AlInO3 (space group R32, #155), neutral In vacancy defect, 40-atom cell, from the pure elements
functional: MACE-MPA-0+D3(BJ) (machine-learned potential)
E_f: 6.87 eV

InGaAl2Sb4 (space group I-42m, #121)
functional: DFT-PBEsol
speed of sound (longitudinal, polycrystalline): 4.181 km s⁻¹
polycrystalline transverse sound velocity: 2.335 km s⁻¹
Debye temperature (elastic): 248.2 K

SnGe5(100) (space group C2/m, #12), 12.5 Å film, hydrogen-capped
functional: DFT-PBE
EA: 4.10 eV

TaMoS2Se2 (space group Cm, #8)
functional: MS2
theoretical E_gap: 0.00 eV

YInSi2O7 (space group C2)
functional: DFT-PBEsol
directionally averaged hole effective mass (harmonic mean): 2.355 m₀
polycrystalline shear modulus in the Voigt-Reuss-Hill approximation: 58.85 GPa
Young's modulus (Voigt–Reuss–Hill average): 155.7 GPa
highest Gamma-point phonon wavenumber of the calculated cell: 1064 cm^-1
In2Si2O7–Y2Si2O7 mixing energy (C2/m endmembers as reference): 5.560 meV atom⁻¹
polycrystalline Poisson's ratio ν (Hill average): 0.323

PtCuAl2 (space group P21), (001) surface, 14.5 Å film
functional: AM05
vacuum work function: 4.37 eV

Bi2Te3-type In2Te3 (space group R-3m), (11-20) surface, 6.4 Å film
functional: DFT-PBE
vacuum work function: 4.88 eV

3C-silicon carbide (space group F-43m, #216)
functional: MS2
mean atomic volume: 10.3 Å³ per atom
expt.: volume = 10.35 Å³/atom (diffraction)

TaNi3 (space group Pmmn)
functional: DFT-PBEsol
DOS within ~0.2 eV of EF: 0.635 states/eV per atom

Al4P3As (space group Pm, #6), neutral P vacancy defect (site 1 of 3), 32-atom cell, from the pure elements
functional: DFT-PBEsol
E_f: 4.28 eV

La2SO6(001) (space group C2/c, #15), 15.9 Å film
functional: DFT-PBE
remark: doubtful: it includes the strain energy of another functional's geometry
specific surface energy: 0.83 J/m2

W2Mo3 (space group C2/m, #12), neutral Mo vacancy defect (site 1 of 2), 25-atom cell
functional: DFT-PBEsol
DOS within ~0.4 eV of EF: 0.579 states/eV per atom

GaBSb2(11-20) (space group P3m1, #156), 7.9 Å film
functional: DFT-PBE
EA: 4.18 eV

gallium tantalate (GaTaO4) (space group Pmc2_1, #26)
functional: DFT-PBE
theoretical E_gap: 2.98 eV
expt.: GaTaO4 (P2/c): band gap = 4.61 eV (powder, diffuse reflectance)

Li2LuCl5(100) (space group I4/m, #87), 8.1 Å film
functional: HSE06@PBE
theoretical Eg^dir: 5.279 eV

CaGeN2 (space group I-42d), Ga substituting for Ge, 1 in 8
functional: MACE-MPA-0+D3(BJ) (machine-learned potential)
ΔE_sub: 0.57 eV